Calculated properties

With MACE-MPA-0 (machine-learned potential), we obtain for Al4Ni2IrPt (space group Pmm2) a volume of 13.2 Å³/atom. With LDA, we obtain for InNiZnSc (space group F-43m) a volume of 15.3 Å³/atom. With r2SCAN+rVV10, we obtain for NiCrBaAs2 (space group I-4m2) ((100) biaxial strain, ε = +1.2%) (remark: doubtful) a density of states within about 0.2 eV of the Fermi level of 0.332 states/eV per atom, a spin polarisation near the Fermi level of 95.78 %, a largest spin moment on one atom of 2.864 μB, an energy relative to the unstrained cell of 2.620 meV/atom and a mean in-plane stress, positive in tension of 1.646 GPa. With r²SCAN, we obtain for HgBe3Te4 (space group P-43m) ((110) in-plane biaxial strain of +3%, no out-of-plane cell relaxation) a mean distance to the nearest neighbour of 2.561 Å, a shortest distance from Hg to its first shell of neighbours of 2.797 Å and a longest distance from Hg to its first shell of neighbours of 2.797 Å. With SOGGA, we obtain for Cu4TiSc3 (space group P4/mmm) a density of states within about 0.2 eV of the Fermi level of 0.849 states/eV per atom, a spin polarisation near the Fermi level of 16.17 % and a largest spin moment on one atom of 0.514 μB. Calculations on CuYS2 (space group P3m1) with LDA (remark: without LO-TO splitting) yield a highest zone-center phonon frequency of 358 cm-1. With DSH, we obtain for GaScSe2O6F2 (space group Pm) a calculated band gap of 6.37 eV. Calculations on CsRbSn2O3 (space group R-3m) (-1.6% biaxial strain in the (10-10) plane) with HSE yield a volume of 24.8 Å³/atom. Calculations on Ba3OTe2 (space group P-3m1) with r²SCAN yield a hole mass (harmonic mean over directions) of 0.487 m_e. With MACE-MPA-0 (machine-learned potential), we obtain for Cu2CaO3 (space group Pmmn) a formation energy of -1.50 eV/atom. Calculations on Al4In2P5As (space group P3m1) (same cell size and shape as Ga2Al4P5As) with DD-RSH-CAM yield a calculated band gap of 1.85 eV. With HSE, we obtain for CaSb2S3O (space group Cm) (remark: without LO-TO splitting) a highest zone-center phonon frequency of 584 cm-1. Calculations on tetragonal TiPbO3 (space group P4mm) (-1.2% uniaxial deformation along [100]) with DSH yield a calculated smallest direct gap of 4.214 eV. With r2SCAN+SOC, we obtain for ordered Sc0.5Al0.25Ga0.25N (space group C2/m) a formation energy of -1.44 eV/atom. Calculations on Zr2La2O5Te2 (space group I4/mmm) (at 3 gigapascals) with HSE yield a lattice constant a of 4.087 Å, a lattice constant c of 25.88 Å, a density of 6.110 g/cm³, a mean distance to the nearest neighbour of 2.336 Å, a shortest distance from Zr to its first shell of neighbours of 1.929 Å and a longest distance from Zr to its first shell of neighbours of 2.101 Å. Calculations on SnNiF6 (space group R-3) (-3% [0001] uniaxial strain, lateral dimensions fixed) with r²SCAN (remark: without LO-TO splitting) yield a highest zone-center phonon frequency of 619 cm-1. Calculations on marcasite-type FeSe2 (space group Pnnm) with r²SCAN yield a lowest optical phonon at the zone centre (negative if imaginary) of 152.4 cm⁻¹, a mean lattice thermal conductivity at 300 K of 27.35 W/(m K) and a mean lattice thermal conductivity at 300 K with a single isotope of each element of 32.95 W/(m K). When it is measured, the thermal conductivity is 7.96 W/(m K) (polycrystal, 99.7% dense, 300 K, less the electrons' part, laser flash). With SevenNet-l3i5 (machine-learned potential), we obtain for Rh2Sb (space group Fm-3m) a formation energy of -0.36 eV/atom. With AK13, we obtain for ordered Ga0.8Al0.2N (space group I-4) a mean electronic relative permittivity of 4.947, a long-wavelength refractive index (mean over directions) of 2.224 and a birefringence (extraordinary less ordinary index) of -0.001. When Ga0.8Al0.2N (alloy, P63mc) is measured, the electronic permittivity is 4.77 (film, in the basal plane, infrared reflectance fit). Calculations on InGa3PAs3 (space group P3m1) with GGA-PBEsol yield a volume of 23.3 Å³/atom. With HSE, we obtain for PbNi2Sc2 (space group Immm) a calculated band gap of 0.00 eV. Calculations on Mo3Rh (space group Pm-3n) with GGA-PBEsol yield a bulk modulus of 285 GPa. Calculations on ordered In0.25Al0.75As0.5Sb0.5 (space group R3m) ((0001) in-plane biaxial strain of +3%, no out-of-plane cell relaxation) with GGA-PBEsol yield a calculated band gap of 0.25 eV. Calculations on wurtz-kesterite ZnAg2SiS4 with GGA-PBEsol (remark: without LO-TO splitting) yield a highest zone-center phonon frequency of 505 cm-1.